Compound, Symmetry, Case, Theory, Remark, Result, measured
rhombohedral CoFe2Pt, R3m, -, PBE, -, D(E) averaged from about 0.2 eV below to about 0.2 eV above E_F 0.901 states/eV per atom; mean Fermi velocity ⟨v_F⟩ 3.029 10⁵ m/s; spin polarization near E_F -60.60 %; maximum atom-resolved spin moment 2.814 μB, -
trigonal CuInPd, P3m1, -, PBEsol, -, D(E) averaged from about 0.2 eV below to about 0.2 eV above E_F 0.354 states/eV per atom; mean Fermi velocity ⟨v_F⟩ 8.403 10⁵ m/s, -
tetragonal Ag3IrTi4, P4/mmm, -, PBEsol, -, D(E) averaged from about 0.2 eV below to about 0.2 eV above E_F 1.294 states/eV per atom, -
orthorhombic CCrN2W2, Amm2, +0.5% axial strain in the [100] direction, PBEsol, -, D(E) averaged from about 0.2 eV below to about 0.2 eV above E_F 0.472 states/eV per atom; E_strain 0.626 meV atom⁻¹; axial stress under uniaxial loading (tensile positive) 4.359 GPa, -
LuZrTaV, Pmm2, -, SCAN, -, D(E) averaged from about 0.2 eV below to about 0.2 eV above E_F 0.953 states/eV per atom; mean Fermi velocity ⟨v_F⟩ 3.327 10⁵ m/s, -
orthorhombic MgW, Cmmm, "(001) biaxial strain, ε_∥ = +1.5%, ε_⊥ = 0", PBEsol, -, D(E) averaged from about 0.2 eV below to about 0.2 eV above E_F 0.555 states/eV per atom; mean Fermi velocity ⟨v_F⟩ 4.910 10⁵ m/s; E_strain 9.348 meV atom⁻¹; mean in-plane stress σ_∥ (positive = tensile) 6.038 GPa, -
orthorhombic IrPtSi2, Pmn21, (001) plane strained biaxially by +2%, PBE, -, D(E) averaged from about 0.2 eV below to about 0.2 eV above E_F 0.150 states/eV per atom; E_strain 12.15 meV atom⁻¹; mean in-plane stress σ_∥ (positive = tensile) 6.262 GPa, -
B2 AuTi, -, -, WC, -, D(E) averaged from about 0.2 eV below to about 0.2 eV above E_F 1.249 states/eV per atom; mean Fermi velocity ⟨v_F⟩ 2.749 10⁵ m/s; spin polarization near E_F 25.52 %; maximum atom-resolved spin moment 0.782 μB, "AuTi (orthorhombic Pmma): ordered moment 0.15 μB (for Ti, neutron diffraction)"
MnAu2, I4/mmm, +1.6% biaxial strain in the (001) plane, rSCAN, -, D(E) averaged from about 0.2 eV below to about 0.2 eV above E_F 0.339 states/eV per atom; mean Fermi velocity ⟨v_F⟩ 8.292 10⁵ m/s; spin polarization near E_F -19.10 %; maximum atom-resolved spin moment 4.130 μB; E_strain 2.238 meV atom⁻¹; mean in-plane stress σ_∥ (positive = tensile) 2.070 GPa, unstrained MnAu2 (I4/mmm): ordered moment 3.5 μB (for Mn)
L10 FeNi, -, (110) plane strained biaxially by +2%, PBE, -, D(E) averaged from about 0.2 eV below to about 0.2 eV above E_F 0.629 states/eV per atom; mean Fermi velocity ⟨v_F⟩ 4.579 10⁵ m/s; spin polarization near E_F -29.34 %; maximum atom-resolved spin moment 2.574 μB, "unstrained Fe0.5Ni0.5 (alloy, Fm-3m): ordered moment 2.54 μB (single crystal, for Fe, 300 K, disordered, neutron scattering)"
PdS2, P-3m1, -, PBE+D3(BJ), -, D(E) averaged from about 0.2 eV below to about 0.2 eV above E_F 0.328 states/eV per atom; mean Fermi velocity ⟨v_F⟩ 4.256 10⁵ m/s; total energy with respect to the Pbca structure 58.23 meV atom⁻¹, -
Ti3Cr2N5, C2/m, -0.8% biaxial strain in the (010) plane, PBEsol, -, D(E) averaged from about 0.2 eV below to about 0.2 eV above E_F 0.380 states/eV per atom; spin polarization near E_F -14.30 %; maximum atom-resolved spin moment 1.768 μB; E_strain 2.523 meV atom⁻¹; mean in-plane stress σ_∥ (positive = tensile) -5.625 GPa, -
tetragonal Ge2OSeZr2, P4mm, with the lattice vectors of Zr2Ge2SO, r²SCAN, doubtful, D(E) averaged from about 0.2 eV below to about 0.2 eV above E_F 0.083 states/eV per atom, -
fcc Fe, -, -, PW91, not the ground state, D(E) averaged from about 0.2 eV below to about 0.2 eV above E_F 1.466 states/eV per atom; mean Fermi velocity ⟨v_F⟩ 3.765 10⁵ m/s; spin polarization near E_F 13.79 %; maximum atom-resolved spin moment 1.040 μB, "ordered moment 0.7 μB (fcc, for Fe, metastable fcc phase)"
orthorhombic Cu3In2Ni3Sb2, Pmm2, (001) plane strained biaxially by -3.6%, r²SCAN, "doubtful: the k-mesh, or the interpolation on it, may be too coarse", D(E) averaged from about 0.2 eV below to about 0.2 eV above E_F 0.333 states/eV per atom, -
trigonal ordered Ta0.5Nb0.5P, P3m1, -, PBE, doubtful, D(E) averaged from about 0.2 eV below to about 0.2 eV above E_F 0.405 states/eV per atom, -
NbReSi4, C2/m, +2.4% biaxial strain in the (001) plane, PBE, -, D(E) averaged from about 0.2 eV below to about 0.2 eV above E_F 0.224 states/eV per atom; E_strain 20.99 meV atom⁻¹; mean in-plane stress σ_∥ (positive = tensile) 9.757 GPa, -
tetragonal HfSi2Ti2, I4/mmm, (110) plane strained biaxially by -1.2%, PBE, -, D(E) averaged from about 0.2 eV below to about 0.2 eV above E_F 0.683 states/eV per atom; E_strain 4.406 meV atom⁻¹; mean in-plane stress σ_∥ (positive = tensile) -3.485 GPa, -
AgAu2Sb, R-3m, at 4.5 GPa, PBEsol, -, D(E) averaged from about 0.2 eV below to about 0.2 eV above E_F 0.419 states/eV per atom, -
tetragonal BiGaGeSe4, I-4m2, with the lattice vectors of GeBiSbSe4, PBE, doubtful, D(E) averaged from about 0.2 eV below to about 0.2 eV above E_F 0.193 states/eV per atom, -
WReS3Se, P3m1, -, vdW-DF-C09, -, D(E) averaged from about 0.2 eV below to about 0.2 eV above E_F 0.527 states/eV per atom; spin polarization near E_F 7.01 %; maximum atom-resolved spin moment 0.283 μB, -
rock-salt GaTe, -, -, LDA, -, D(E) averaged from about 0.2 eV below to about 0.2 eV above E_F 0.368 states/eV per atom; mean Fermi velocity ⟨v_F⟩ 12.20 10⁵ m/s; total energy with respect to the P63/mmc structure 61.56 meV atom⁻¹, -
ScTiN2, Pmmn, +2% uniaxial strain along [010], r²SCAN, -, D(E) averaged from about 0.2 eV below to about 0.2 eV above E_F 0.305 states/eV per atom, -
monoclinic C4Nb2TaTi, P2/m, (100) plane strained biaxially by +1.2%, PBE, -, D(E) averaged from about 0.2 eV below to about 0.2 eV above E_F 0.353 states/eV per atom; E_strain 5.338 meV atom⁻¹; mean in-plane stress σ_∥ (positive = tensile) 6.775 GPa, -
hexagonal MoP, P63/mmc, -, PBEsol, -, D(E) averaged from about 0.2 eV below to about 0.2 eV above E_F 0.426 states/eV per atom; mean Fermi velocity ⟨v_F⟩ 6.028 10⁵ m/s, -
MgMoO3, Cmcm, -, LAK, -, D(E) averaged from about 0.2 eV below to about 0.2 eV above E_F 0.604 states/eV per atom, -
orthorhombic Cd3Pb2Pt3, Pmm2, -, LDA, doubtful, D(E) averaged from about 0.2 eV below to about 0.2 eV above E_F 0.365 states/eV per atom, -
trigonal AsBrHg2, P3m1, -, PBE, -, D(E) averaged from about 0.2 eV below to about 0.2 eV above E_F 0.149 states/eV per atom, -
rhombohedral FeRu, R-3m, -, MS2, not the ground state, D(E) averaged from about 0.2 eV below to about 0.2 eV above E_F 0.950 states/eV per atom; mean Fermi velocity ⟨v_F⟩ 4.821 10⁵ m/s; spin polarization near E_F 3.38 %; maximum atom-resolved spin moment 2.028 μB, -
tetragonal Ga2Zr3, P4/mbm, (001) plane strained biaxially by +1.5%, PBE, -, D(E) averaged from about 0.2 eV below to about 0.2 eV above E_F 1.010 states/eV per atom, -
bcc Co, -, -, PBEsol, -, D(E) averaged from about 0.2 eV below to about 0.2 eV above E_F 1.474 states/eV per atom; mean Fermi velocity ⟨v_F⟩ 3.233 10⁵ m/s; spin polarization near E_F -79.92 %; maximum atom-resolved spin moment 1.798 μB, "Co (Im-3m): ordered moment 1.7 μB (film, for Co)"
rhombohedral In2Ni3, R-3m, -, SCAN, -, D(E) averaged from about 0.2 eV below to about 0.2 eV above E_F 0.485 states/eV per atom, -